Computed values

formula & space group & measured & functional & cell volume per atom [Å3/atom] \\
\hline
tetragonal KHF2 & - & volume 13.68 Å³/atom (diffraction) & DFT-r2SCAN & 13.3 \\
CsPbBr3 & I4/mcm, no. 140 & CsPbBr3 (Pnma): volume 39.83 Å³/atom (diffraction) & DFT-PBEsol & 39.2 \\
InGaPSb & R3m & - & PET-MAD-S 1.6 (machine-learned potential) & 27.4 \\
NaAu2CdGe2 & Imm2, no. 44 & - & DFT-PBEsol & 19.7 \\
alpha-GeSe & Pnma, no. 62 & volume 22.57 Å³/atom (diffraction) & rev-vdW-DF2 & 23.6 \\
ordered Sr0.5Ca0.5TiO3 & Fm-3m, no. 225 & - & DFT (LDA) & 11.3 \\
In3Ga3AsP5 & Cm, no. 8 & - & GFN1-xTB (tight binding) & 24.2 \\
BaAg2HfO4 & C2/m, no. 12 & - & MACE-MPA-0 (machine-learned potential) & 18.6 \\